Calculated properties

## Ga4PAsSb2 (space group Cm), +0.8% biaxial strain in the (001) plane
SevenNet-0 (machine-learned potential) results
V/N: 25.9 A^3/atom

## SiSn (space group P3m1)
DFT-PBE results
V/N: 27.9 A^3/atom

## InScYN3 (space group C2/m), C2/m order with 71% unlike pairs
DFT-PBEsol results
V/N: 12.7 A^3/atom

## WSeS (space group P-3m1), -1.2% uniaxial strain along [1-100]
GFN1-xTB (tight binding) results
V/N: 17.7 A^3/atom

## indium metal (space group Im-3m)
DFT-PBE results
V/N: 27.3 A^3/atom
experiment: In (I4/mmm): volume 26.02 Å³/atom (diffraction)

## In2Au (space group P-3m1)
DFT-PBEsol results
V/N: 22.6 A^3/atom
experiment: In2Au (Fm-3m): volume 22.91 Å³/atom (diffraction)

## lanthanum disilicide (space group P4132)
DFT-r2SCAN results
V/N: 22.2 A^3/atom

## PbCaTi2O6 (space group P4/mmm), at 8 GPa
SevenNet-0 (machine-learned potential) results
V/N: 11.6 A^3/atom

## Mo2W (space group P-3m1)
DFT-r2SCAN results
V/N: 15.8 A^3/atom

## Ge2SiC (space group P-4m2), -2% biaxial strain in the (001) plane
DFT-PBEsol results
V/N: 16.0 A^3/atom

## ordered Zr0.5Ti0.5O2 (space group P21/m), at 5 GPa
DFT-PBEsol results
V/N: 10.5 A^3/atom

## potassium metaniobate (space group Pm-3m), +2.25% biaxial strain in the (001) plane
LAK results
V/N: 13.8 A^3/atom
experiment: unstrained KNbO3 (P4mm): volume 12.98 Å³/atom (diffraction)